ordered WGe0.5Si1.5(010) surface (Amm2, orthorhombic) (film 9.1 angstroms in thickness) was studied in PBEsol, where its density of states within about 0.2 eV of the Fermi level equals 0.531 states/eV per atom. H4MgCdO4 (C2/m, monoclinic) was studied in SevenNet-0+D3(BJ) (machine-learned potential), where its bulk modulus equals 54 GPa. AuAg3 (R-3m, rhombohedral) was studied in EAM (force field), where its volume equals 16.9 Å³/atom. Mg3CdZn4O8 (R-3m, rhombohedral) was studied in mBJ, where its mean electron effective mass equals 0.34 m_e. A substitutional S impurity at the F site (SF) in tetragonal CsHF2 (sublattice concentration 1/16) was studied in PBEsol, where its lattice constant a equals 6.165 Å, its lattice constant c equals 7.822 Å, its mean distance from the doped site to its nearest neighbour equals 1.633 Å and its change in volume per atom equals 3.774 %. An ultrathin sheet of Tl2O (R-3m, rhombohedral) (2 ML) was studied in r²SCAN+rVV10, where its mean electron effective mass equals 0.16 m_e. Within AM05, neutral Al on the In site (AlIn) (site 2 of 2) in In2GaAlP4 (R3m, rhombohedral) (32 atoms per supercell, pure elements as reference) (remark: doubtful: it includes the strain energy of another functional's geometry) is found to have a formation energy of -0.77 eV. A (111) slab of auricupride (AuCu3) (film 12.9 angstroms in thickness) was studied in PBE (remark: doubtful: it includes the strain energy of another functional's geometry), where its surface energy equals 1.07 J/m2. Within PBEsol, Li2TaNbO6 (R3, rhombohedral) is found to have a calculated widest gap near the Fermi level of 3.516 eV and a calculated gap between filled and empty levels of 3.516 eV. Within rev-vdW-DF2, neutral W on the Te site (WTe) (site 2 of 3) in WMoSeTe3 (P3m1, trigonal) (24-atom supercell) is found to have a mean outward shift of the defect site's first shell of neighbours of -0.178 Å and a largest shift of a host atom of 0.181 Å. Within PBE, Ag(111) surface (film 7.0 angstroms in thickness) (remark: doubtful: it includes the strain energy of another functional's geometry) is found to have a surface energy of 0.70 J/m2. When Ag (Fm-3m) is measured, the mean surface energy is 1.14 J/m². A substitutional In impurity at the Ge site (InGe) in GeCS4 (I-4, tetragonal) (sublattice concentration 1/5) was studied in PBEsol (remark: doubtful), where its substitution energy equals 0.57 eV. A substitutional P impurity at the Te site (PTe) in CaTe2 (Pa-3, cubic) (sublattice concentration 1/16) was studied in mBJ, where its net spin moment of the cell equals 1 μB and its largest spin moment on one atom equals 0.300 μB. Within PET-OMat-S (machine-learned potential), InGa3As2Sb2 (R3m) is found to have a formation energy of -0.19 eV/atom. ZrTe2 (C2/m, monoclinic) was studied in PBE+D3(BJ), where its lattice constant a equals 6.713 Å, its lattice constant b equals 3.875 Å, its lattice constant c equals 6.545 Å, its density equals 6.758 g/cm³, its mean distance to the nearest neighbour equals 2.887 Å and its mean distance from Zr to its 6 nearest neighbours equals 2.888 Å. Experimentally, ZrTe2 (P-3m1) has a density of 6.38 g/cm³. SnGe2N4 (P21/m, monoclinic) was studied in PBE (remark: without LO-TO splitting), where its highest zone-center phonon frequency equals 869 cm-1. Within r2SCAN, K(110) surface (Im-3m, cubic) (film 11.1 angstroms in thickness) is found to have a density of states within about 0.2 eV of the Fermi level of 0.765 states/eV per atom. P substituting for O in KSrCO3F (P-6m2) (1 in 18) was studied in PW91, where its calculated widest gap near the Fermi level equals 2.442 eV and its calculated gap between filled and empty levels equals 0.747 eV. As measured, undoped KSrCO3F (P-6m2) has an optical gap of 6.36 eV (single crystal, UV transmission cut-off wavelength). Within PBEsol, the (11-20) surface of HfTiC (R3m) (4.8 Å film) is found to have a work function of 3.36 eV. La3Si3Sb (P-6m2, hexagonal) was studied in r2SCAN, where its density of states within about 0.4 eV of the Fermi level equals 0.409 states/eV per atom. MgZnO2 (P-4m2) was studied in rigid-ion Morse (force field), where its volume equals 11.9 Å³/atom. h-MgO(10-10) surface (film 12.2 angstroms in thickness) was studied in HSE06, where its ionization energy equals 6.38 eV. Measurements on MgO (Fm-3m) find an ionisation energy of 6.7 eV (MIES). Within HSE06, Sc2GaBAl4N8 (I-4m2, tetragonal) is found to have a calculated band gap of 3.90 eV. MoRu (P-6m2, hexagonal) was studied in PET-OMAD-S (machine-learned potential), where its formation energy equals 0.06 eV/atom. In2AlSbAs2(11-20) surface (P3m1, trigonal) (film 6.6 angstroms in thickness) was studied in PBE+D3(BJ), where its ionization energy equals 5.00 eV. The (100) surface of monoclinic ZrO2 (P21/c) (5.1 Å film) was studied in PBE0@PBE, where its calculated band gap equals 5.90 eV. Experimentally, bulk ZrO2 (P21/c) has a band gap of 5.5 eV. Within revPBE, Rb2PdC2 (P-3m1, trigonal) is found to have a calculated band gap of 1.62 eV. When Rb2PdC2 (P-3m1) is measured, the optical gap is 2.77 eV (at the absorption edge's inflection point, at an unstated temperature, by diffuse reflectance, on a powder). Al2CTe(11-20) surface (R3m, rhombohedral) (film 7.2 angstroms in thickness) was studied in PBE, where its calculated band gap equals 0.83 eV. RuGe (Pm-3m) was studied in AM05, where its longitudinal speed of sound in a polycrystal equals 5.804 km/s, its transverse speed of sound in a polycrystal equals 2.849 km/s and its elastic Debye temperature equals 400.3 K. In3PAs2(100) surface (Imm2, orthorhombic) (film 4.3 angstroms in thickness) was studied in PBEsol, where its ionization energy equals 5.19 eV. Within PBEsol, ordered W0.5Mo0.5N (P3m1, trigonal) is found to have a lattice constant a of 2.904 Å and a lattice constant c of 6.312 Å. ordered Zr0.5Ti0.5Si(100) surface (Pmn21, orthorhombic) (film 5.6 angstroms in thickness) was studied in PBEsol, where its mean distance to the nearest neighbour equals 2.487 Å, its distance between the film's outermost nuclei equals 3.891 Å and its shortest distance between two atoms equals 2.387 Å.